First-principles data

With HSE06, we obtain for an atomically thin sheet of SnZrS2Se2 a computed electronic band gap of 0.50 eV.
In the lab, Ta2O5 (phase not stated) shows a band gap of 4.0 eV (n-type). With PBEsol, we obtain for Ta2O5 (space group Pmmn) (at 10 GPa) a computed electronic band gap of 2.17 eV.
Calculations on RuNiAl2 (space group Fm-3m) with MS2 yield a computed electronic band gap of 0.00 eV.
With HSE06@PBE, we obtain for Li3InH8N4 (space group I-4) a computed electronic band gap of 2.08 eV.
Calculations on InCsCl2 (space group Cmcm) with HSE06@PBE yield a computed electronic band gap of 2.67 eV.
With r2SCAN+rVV10, we obtain for BaSr2Ti3O9 (space group P4/mmm) a computed electronic band gap of 2.22 eV.
Calculations on an atomically thin sheet of CrOCl with HSE06 yield a computed electronic band gap of 3.43 eV.
Experiment gives MgSiN2 (Pna21) a band gap of 5.6 eV (wurtzite-type superstructure, orthorhombic, powder, X-ray absorption and emission spectroscopy). Calculations on orthorhombic MgSiN2 with HSE06+D4 yield a computed electronic band gap of 5.50 eV.
In the lab, unstrained CuSr2O3 (single-chain cuprate, Immm) shows a band gap of 1.5 eV. Calculations on CuSr2O3 (space group Immm) (keeping the Ca2CuO3 lattice) with PBE yield a computed electronic band gap of 0.00 eV.
Measurements on Mg0.5Zn0.5O (alloy) find a band gap of 4.5 eV (film). Calculations on MgZnO2 (space group P3m1) (P3m1 order with 33% unlike pairs) with HSE06@PBE yield a computed electronic band gap of 3.27 eV.
With PBE, we obtain for Sn3Ge3As8 (space group R3) (-1% strain applied along the [0001] axis) a computed electronic band gap of 0.00 eV.
Calculations on Mo2Ru2CN3 (space group P3m1) (at 12 GPa) with LAK yield a computed electronic band gap of 0.00 eV.
Calculations on InAu3O2 (space group Cmme) with r2SCAN+D4 yield a computed electronic band gap of 0.00 eV.
Calculations on PbSiCl6 (space group C2) (+1.2% uniaxial strain along [100]) with RPBE+D3 yield a computed electronic band gap of 3.59 eV.
Calculations on AlBiScLaO6 (space group R3) ([11-20]–[1-100] shear strain: +1.8%) with optB88-vdW yield a computed electronic band gap of 2.48 eV.
With PBE, we obtain for Al2ScBP4 (space group P3m1) a computed electronic band gap of 0.82 eV.
With HSEsol, we obtain for ZnCdO2 (space group P3m1) (+1% (0001) biaxial strain) a computed electronic band gap of 1.34 eV.
Experiment gives CdSe (P63mc) a band gap of 1.7 eV (300 K). Calculations on wurtzite CdSe (space group P63mc) with GW (G₀W₀@PBE) yield a computed electronic band gap of 1.22 eV.
With revPBE, we obtain for CuZr (space group Cm) (-3% biaxial strain in the (010) plane) a computed electronic band gap of 0.00 eV.
Experiment gives Al2O3 (R-3c) a band gap of 8.8 eV. With PBE+D3, we obtain for Al2O3 (space group Pna2_1) a computed electronic band gap of 4.86 eV.
Calculations on Hf4Bi2NaKO12 (space group Pmm2) (+1% (100) biaxial strain) with HSE06@PBE yield a computed electronic band gap of 5.03 eV.
Measurements on unstrained ZrO2 (tetragonal, P42/nmc) find a band gap of 5.8 eV. Calculations on ZrO2 (space group P4_2/nmc) (+3% strain applied along the [110] axis) with GW (G₀W₀@PBE) yield a computed electronic band gap of 5.21 eV.
Calculations on WSTe (space group P3m1) with PBE yield a computed electronic band gap of 0.00 eV.
With r2SCAN, we obtain for AgReO4 (space group I41/a) (+3.6% biaxial strain in the (100) plane, other dimensions held) a computed electronic band gap of 2.50 eV.
As measured, unstrained ZnSe (P63mc) has a band gap of 2.79 eV (single crystal, 295 K, photoconductivity maximum). Calculations on wurtzite ZnSe (space group P6_3mc) (-0.75% (0001) biaxial strain) with HSE06@PBE yield a computed electronic band gap of 2.42 eV.
With GW (G₀W₀@PBE), we obtain for YLuO3 (space group P3m1) (remark: doubtful: the result may have an error that comes from the set-up or the analysis) a computed electronic band gap of 4.34 eV.
With LDA, we obtain for a sheet of CdCl2 (-0.8% biaxial strain in its plane) a computed electronic band gap of 3.97 eV.
Calculations on Ti3Hf (space group P4/mmm) ([110]–[001] shear strain: +2.25%) with AM05 yield a computed electronic band gap of 0.00 eV.
With r2SCAN, we obtain for TiPbSb2 (space group R3m) (-1.2% strain applied along the [0001] axis) a computed electronic band gap of 0.00 eV.
Calculations on WSi3O8 (space group C2) with r2SCAN yield a computed electronic band gap of 1.84 eV.
With HSE06, we obtain for Ni2SiO4 spinel (FM spin arrangement) a computed electronic band gap of 4.51 eV.
With HSE06, we obtain for an atomically thin sheet of ScTeCl (keeping the GaTeCl lattice) a computed electronic band gap of 2.85 eV.